compound  space group  system  method  result  observed
Ge3Si  R-3m  +2% biaxial strain in the (0001) plane  GFN1-xTB (tight binding)  strain energy per atom 8.148 meV atom⁻¹; average in-plane stress (tensile positive) 2.671 GPa  -
tetragonal Zr2Cu  I4/mmm  -  PET-OMAD-S (machine-learned potential)  formation energy from the elements -0.1 eV/atom  formation enthalpy = -32.85 kJ/mol (high-temperature calorimetry)